Computed values

We ran SevenNet-0 (machine-learned potential) on monoclinic FeBi2SnO6 [P2_1/c] (remark: without LO-TO splitting) and found that its maximum zone-center phonon frequency (no LO-TO splitting) is 561 cm⁻¹.
When an antimony dopant on a bismuth site (SbBi) (6-fold site) in pilsenite (Bi4Te3) (6.25% Sb doping) is calculated with DFT-r2SCAN (remark: doubtful: the k-points may have missed a band edge, or a crossing of bands), the calculated HOMO-LUMO gap is 0.023 eV.
When a cadmium dopant on a cobalt site (CdCo) in B2 CoFe (on 1 of 16 sublattice sites) is calculated with DFT-r2SCAN, the DOS near E_F (about ±0.4 eV) is 0.438 states/eV per atom, the spin polarisation in the vicinity of the Fermi level is -41.81 %, the M_tot per cell is 75.36 μB and the maximum site-projected spin moment is 3.110 μB.
We ran DFT-r2SCAN on a fluorine dopant on an oxygen site (FO) (site 3 of 3) in triclinic Y3PO3 [P-1] (on 1 of 12 sublattice sites) and found that its lattice constant a is 3.697 angstrom, its b lattice parameter is 6.695 angstrom, its cell parameter along the c axis is 10.37 angstrom, its average of the 4 shortest interatomic distances from the doping site is 2.413 angstrom and its change in average atomic volume is 0.694 %.
We ran DFT-HSE06 on a Hg dopant on a Sc site (site 1 of 4) in Sc₄HfTiO₁₀ [#8] (sublattice concentration 1/12) and found that its calculated largest energy gap near the Fermi level is 3.168 eV, its calculated HOMO-LUMO gap is 1.380 eV, its M_tot per cell is 1 μB and its maximum site-projected spin moment is 0.349 μB.
When tetragonal CdAs2(001) [P4_12_12] (10.3 Å thick film) is calculated with r2SCAN+D3(BJ), the surface energy γ is 0.48 J/m2.
We ran DFT-HSE06 on tetragonal TaNb2Mn3(110) [P4/mmm] (4.3 Å thick film) and found that its DOS near E_F (about ±0.2 eV) is 0.614 states/eV per atom, its spin polarisation in the vicinity of the Fermi level is -37.27 % and its maximum site-projected spin moment is 3.664 μB.
We ran vdW-DF2 on delafossite CuGaO2(10-10) (6.0 Å thick film) and found that its WF is 6.31 eV.
We ran DFT (LDA) on tetragonal LaCu2P2 [I4/mmm] and found that its DOS near E_F (about ±0.2 eV) is 0.310 states/eV per atom.
We ran SCAN+rVV10 on a thin film exposing the (100) face of Tc2P3 (approximately 10 Å thick, with Sb on the outermost P sites) and found that its WF is 4.67 eV.
When tetragonal In6As5Sb [P-4m2] is calculated with PET-OMat-S+D3(BJ) (machine-learned potential), the formation energy from the elements is -0.14 eV per atom.
When the (010) surface of NbRhNi [Amm2] (5.4 Å film) is calculated with HSEsol (remark: doubtful: it includes the strain energy of another functional's geometry), the surface energy γ is 2.95 J/m2.
We ran r2SCAN+D3(BJ)+SOC on neutral hydrogen in an interstitial position (H_i) in trigonal Cd2HgSeTe2 [P3m1] (36-atom supercell, referenced to the pure elements) (remark: doubtful: it includes the strain energy of another functional's geometry) and found that its defect formation enthalpy ΔH_f is 1.48 eV.
We ran DFT-HSE06 on a sulfur dopant on a selenium site (SSe) (site 1 of 3) in monoclinic La6BiSe5 [C2/m] (on 1 of 15 sublattice sites) and found that its DOS near E_F (about ±0.4 eV) is 0.440 states/eV per atom.
We ran r2SCAN+SOC on hexagonal IrAl6Si2(10-10) [P-62m] (5.8 Å thick film) and found that its DOS near E_F (about ±0.2 eV) is 0.274 states/eV per atom.
When neutral selenium on the tellurium site (SeTe) (site 5 of 5) in a sheet of In2Ga4Te5Se (36-atom supercell, referenced to the pure elements) is calculated with DFT-HSE06, the defect formation enthalpy ΔH_f is -0.36 eV.
We ran DFT-HSE06 on orthorhombic BaMg2Ga6(100) [Immm] (4.3 Å thick film) and found that its WF is 3.04 eV.
We ran DFT-PBEsol on tetragonal Y2RhPd [I4/mmm] and found that its average volume per atom is 20.0 Å^3/atom.
We ran MGGAC on Pd2AsTe [P-6m2] and found that its calculated band gap E_g is 0.00 eV.
When a nanosheet of rhombohedral GeSe [R-3m] (3-layer-thick film) is calculated with TPSS (remark: doubtful), the CBM depth below vacuum is 3.47 eV. In experiments on GeSe (Pnma), the electron affinity is 4.27 eV (ionisation energy less the band gap).
We ran DFT-HSE06 on ZrWN [P4/nmm] and found that its DOS near E_F (about ±0.4 eV) is 0.665 states/eV per atom.
When cubic HfZrRuRh(110) [F-43m] (4.6 Å thick film) is calculated with r2SCAN+rVV10+SOC, the DOS near E_F (about ±0.2 eV) is 0.686 states/eV per atom.
When hexagonal Na3Ba3AsSb2(10-10) [P-62m] (7.2 Å thick film) is calculated with BEEF-vdW, the CBM depth below vacuum is 2.93 eV.
We ran r2SCAN+rVV10 on tetragonal BeCu2Br4 [I-42m] and found that its calculated largest energy gap near the Fermi level is 2.260 eV and its calculated HOMO-LUMO gap is 2.260 eV.